Crystal; Symmetry; System; Method; Remark; Result; experiment
ordered In0.75Ga0.25Se0.5S0.5; P3m1; -; HSE06@PBE; -; "calculated largest spacing between adjacent energy levels near the Fermi level 1.117 eV; calculated energy separation between the highest filled and lowest empty states 1.117 eV"; -
tin monoxide; Pmn2_1; -; r2SCAN+D3(BJ); -; "calculated largest spacing between adjacent energy levels near the Fermi level 1.611 eV; calculated energy separation between the highest filled and lowest empty states 1.611 eV"; SnO (P4/nmm): band gap = 0.7 eV (indirect, approximate)
AlBN2; P3m1; Sc substituting for Al (site 1 of 2), under -2% of biaxial strain in the (0001) plane (on the ordered crystal's own axes), 1 in 8; DFT-r2SCAN; -; "calculated largest spacing between adjacent energy levels near the Fermi level 3.377 eV; calculated energy separation between the highest filled and lowest empty states 3.377 eV"; -
ordered Sc0.625Al0.375N; C2/m; -; DFT-HSE06; -; "calculated largest spacing between adjacent energy levels near the Fermi level 1.581 eV; calculated energy separation between the highest filled and lowest empty states 1.581 eV"; -
ordered Mg0.4Cd0.6O; C2/m; neutral missing O atom (next to 2 Cd and 4 Mg), 30-atom simulation cell; HSE06@PBE; -; "calculated largest spacing between adjacent energy levels near the Fermi level 1.730 eV; calculated energy separation between the highest filled and lowest empty states 1.730 eV"; -
SnSi3C4; Amm2; -; DFT-r2SCAN; -; "calculated largest spacing between adjacent energy levels near the Fermi level 1.165 eV; calculated energy separation between the highest filled and lowest empty states 1.165 eV"; -
Al3As2Sb; P3m1; neutral missing Al atom (site 3 of 6), 36-atom simulation cell; DFT (LDA); -; "calculated largest spacing between adjacent energy levels near the Fermi level 0.217 eV; calculated energy separation between the highest filled and lowest empty states 0.000 eV"; -
Ge2Si; C2/m; Sb replacing Ge (next to 3 Ge and 1 Si), +0.5% biaxial strain in the (001) plane (cubic {311}), 1 in 24 substituted; PW91; -; "calculated largest spacing between adjacent energy levels near the Fermi level 0.504 eV; calculated energy separation between the highest filled and lowest empty states 0.000 eV"; -
Zn6SeTe5; P3m1; -; TPSS; -; "calculated largest spacing between adjacent energy levels near the Fermi level 0.933 eV; calculated energy separation between the highest filled and lowest empty states 0.933 eV"; -
ordered WSe0.5Te1.5; P3m1; As replacing Te (site 1 of 3), doped with 8.33% arsenic; DFT (LDA); doubtful: the moment doesn't fit the electron count, so bands are partly filled on this k-mesh; "calculated largest spacing between adjacent energy levels near the Fermi level 0.387 eV; calculated energy separation between the highest filled and lowest empty states 0.000 eV"; -
ordered In0.5Ga0.5N; R3m; -; DFT (LDA); -; "calculated largest spacing between adjacent energy levels near the Fermi level 0.209 eV; calculated energy separation between the highest filled and lowest empty states 0.209 eV"; In0.5Ga0.5N (alloy, wurtzite, P63mc): band gap = 1.75 eV (film, 295 K, optical absorption)
WMoS4; R3m; neutral W-on-Mo antisite, 24-atom cell; GLLB-SC; -; "calculated largest spacing between adjacent energy levels near the Fermi level 1.265 eV; calculated energy separation between the highest filled and lowest empty states 1.265 eV"; Mo0.5W0.5S2 (R3m): optical gap = 1.87 eV (nanostructure, 1 layer, 295 K, reflectance contrast)
Sr2ZrTiO6; I4/m; La substituting for Sr, 10% La; DFT-PBEsol; -; "calculated largest spacing between adjacent energy levels near the Fermi level 2.885 eV; calculated energy separation between the highest filled and lowest empty states 0.000 eV"; -
AlBNP; P-6m2; Ti substituting for Al, under +1.5% of biaxial strain in the (0001) plane (on the ordered crystal's own axes), 25% Ti; DFT-r2SCAN; -; "calculated largest spacing between adjacent energy levels near the Fermi level 0.603 eV; calculated energy separation between the highest filled and lowest empty states 0.000 eV"; -
In2Ga3AlN6; Cm; -; optB88-vdW; -; "calculated largest spacing between adjacent energy levels near the Fermi level 1.002 eV; calculated energy separation between the highest filled and lowest empty states 1.002 eV"; -
barium tetrafluorostannate; P4/nmm; neutral missing F atom (next to 4 Ba), 24-atom simulation cell; rev-vdW-DF2; doubtful: the moment doesn't fit the electron count, so bands are partly filled on this k-mesh; "calculated largest spacing between adjacent energy levels near the Fermi level 2.801 eV; calculated energy separation between the highest filled and lowest empty states 0.000 eV"; -
rock-salt PbSe; Fm-3m; neutral F interstitial, 32-atom cell; DFT-PBE; -; "calculated largest spacing between adjacent energy levels near the Fermi level 0.440 eV; calculated energy separation between the highest filled and lowest empty states 0.000 eV"; undoped PbSe (Fm-3m): band gap = 0.28 eV (300 K)
yttrium tantalate; I-4m2; neutral missing O atom (next to 2 Ta), 30-atom simulation cell; B3LYP; -; "calculated largest spacing between adjacent energy levels near the Fermi level 3.494 eV; calculated energy separation between the highest filled and lowest empty states 1.023 eV; net μ_spin per cell 0.011 Bohr magnetons; maximum local spin moment 0.001 Bohr magnetons"; undoped YTaO4 (phase not stated): optical gap = 5.2 eV (luminescence excitation spectrum)
goethite (HFeO2); Pnma; -; HSEsol; -; "calculated largest spacing between adjacent energy levels near the Fermi level 3.222 eV; calculated energy separation between the highest filled and lowest empty states 3.222 eV; maximum local spin moment 4.161 Bohr magnetons"; ordered moment = 4 μB (α (goethite), for Fe)
ordered Ge0.25Si0.75O2; P2/m; -; HSE06@PBE; -; "calculated largest spacing between adjacent energy levels near the Fermi level 5.527 eV; calculated energy separation between the highest filled and lowest empty states 5.527 eV"; -
2H-molybdenum disulfide; -; -; HSE06@PBE; -; "calculated largest spacing between adjacent energy levels near the Fermi level 1.304 eV; calculated energy separation between the highest filled and lowest empty states 1.304 eV"; -
ordered W0.5Mo0.5S1.25Se0.75; P3m1; -; PBE+D3(BJ); -; "calculated largest spacing between adjacent energy levels near the Fermi level 0.414 eV; calculated energy separation between the highest filled and lowest empty states 0.414 eV"; -
Al2TeSe; -; sheet; HSE06@PBE; -; "calculated largest spacing between adjacent energy levels near the Fermi level 2.219 eV; calculated energy separation between the highest filled and lowest empty states 2.219 eV"; -
Si9Ge3N16; P1; -; GFN1-xTB (tight binding); -; "calculated largest spacing between adjacent energy levels near the Fermi level 3.965 eV; calculated energy separation between the highest filled and lowest empty states 3.965 eV"; -